Simulation summary

tetragonal BaIn₂Te₄(101) surface [P4/nbm, No. 125], slab thickness = 13.6 Å / r2SCAN+D3(BJ)-ATM / ionisation energy: 5.43 eV
Ga2NP [P-4m2], As substituting for N, 1 in 8 / HSE06 / calculated max. energy gap near E_F: 1.407 eV / calculated energy gap between occupied and unoccupied states: 1.407 eV
trigonal Co₃Si₂ [P3̄m1, No. 164] / PBEsol / length of lattice vector a: 3.730 Å / c-axis lattice parameter: 4.658 Å / volumetric mass density: 6.893 g/cm^3 / mean nearest-neighbour (NN) spacing: 2.265 Å / minimum distance between any two atoms: 2.250 Å
Sr4N2HBr [R-3m], neutral H vacancy, 32-atom cell / BLYP+D3 (remark: doubtful: a missing or small moment may come from starting with too little spin, or none) / total spin magnetic moment of the cell: 0.000 μ_B / maximum site-projected spin moment: 0.000 μ_B
tetragonal Pt₅TlP [P4/mmm, No. 123], neutral Tl antisite on the Pt site (11-fold site), 28-atom cell, μ_i = μ_i(pure element) / r2SCAN+rVV10 (remark: doubtful: it includes the strain energy of another functional's geometry) / formation energy E_f: 2.34 eV
tetragonal CaTiO₃ [I4/mcm, No. 140] / HSE06 / mean atomic volume: 11.1 Å³ per atom; vs experiment: volume 11.76 Å³/atom (298 K, diffraction)
rhombohedral Y₈PSe₄S₃ [R3̄m, No. 166], neutral P antisite on the Se site (site 1 of 2), supercell of 32 atoms / PBEsol / DOS near E_F (about ±0.4 eV): 0.379 states/eV per atom
monoclinic MgZn₅S₃Se₃ [Cm, No. 8], substitutional Au on the Zn site (site 4 of 5), on 1 of 15 sublattice sites / r2SCAN-L (remark: doubtful: it includes the strain energy of another functional's geometry) / energy of substitution: 2.65 eV